Computed values

## monoclinic Ca2GeS4 in P21/m, +2.4% uniaxial deformation along [001]
PBEsol results
average volume per atom: 22.4 Å³ per atom

## tetragonal Fe5B2Si in I4/mcm, external pressure of 12 GPa
PBEsol results
average volume per atom: 9.0 Å³ per atom

## monoclinic AuAg2Bi4 in C2/m
HSE12s results
average volume per atom: 26.4 Å³ per atom

## orthorhombic ordered In0.25Ga0.75P0.25Sb0.75 in Amm2
rSCAN results
average volume per atom: 28.0 Å³ per atom

## orthorhombic MnSnSb2O8 in Cmmm
PBEsol results
remark: not the ground state
average volume per atom: 11.9 Å³ per atom

## tetragonal Ta2TiWCo8 in P-4m2, external pressure of 6 GPa
EAM (force field) results
average volume per atom: 12.6 Å³ per atom

## hexagonal Sc3CoGa3Ge2 in P-62m, -0.75% uniaxial deformation along [1-100]
PET-MAD-S 1.6 (machine-learned potential) results
average volume per atom: 16.6 Å³ per atom

## monoclinic Hf2Ti4NiSb in Pm
HSE06 results
average volume per atom: 17.6 Å³ per atom

## tetragonal W5TaNi2 in P-4m2
HSEsol results
average volume per atom: 14.5 Å³ per atom

## orthorhombic Cr2Fe3Sn3 in Pmmm
PBEsol results
average volume per atom: 14.8 Å³ per atom

## ZnHg6Te7 in R3m
PBEsol results
average volume per atom: 33.7 Å³ per atom

## monoclinic C10H6O6 in C2/c, external pressure of 0.5 GPa
rVV10 results
average volume per atom: 9.6 Å³ per atom
lab value: C10H6O6 (C2/c) at ambient pressure: volume 10.47 Å³/atom (296 K, diffraction)

## orthorhombic Hf3Co6B3Si2Ge in Fmm2
r2SCAN results
average volume per atom: 11.7 Å³ per atom

## Cd4MgS3Te2 in Cm
r2SCAN results
average volume per atom: 28.6 Å³ per atom

## hexagonal ZnTe in P63mc
PBEsol results
average volume per atom: 28.0 Å³ per atom
lab value: volume 27.59 Å³/atom (diffraction)

## rhombohedral ordered Ge0.8Sn0.2S0.2Te0.8 in R-3m
PET-OMAD-S (machine-learned potential) results
average volume per atom: 25.2 Å³ per atom

## TiV5 in Cmmm
WC results
average volume per atom: 13.7 Å³ per atom

## tetragonal Li8Cu in I4/mmm, (100) biaxial strain, ε = +1%
PBEsol results
average volume per atom: 17.6 Å³ per atom

## Cs2HI in P4/mbm, +1% biaxial strain in the (001) plane
PBEsol results
average volume per atom: 41.2 Å³ per atom

## PdNi2Si2 in I4/mmm
SevenNet-0 (machine-learned potential) results
average volume per atom: 13.0 Å³ per atom

## trigonal Ga3B2SbN3As3 in P31m, external pressure of 3 GPa
PBEsol results
average volume per atom: 14.3 Å³ per atom

## Ge2HgS2Te in P-3m1, at 1.5 GPa
TM results
average volume per atom: 21.1 Å³ per atom

## rhombohedral HgSiCl6 in R-3
HSE06 results
average volume per atom: 23.0 Å³ per atom

## kesterite Cu2ZnGeS4
HSE06 results
average volume per atom: 18.9 Å³ per atom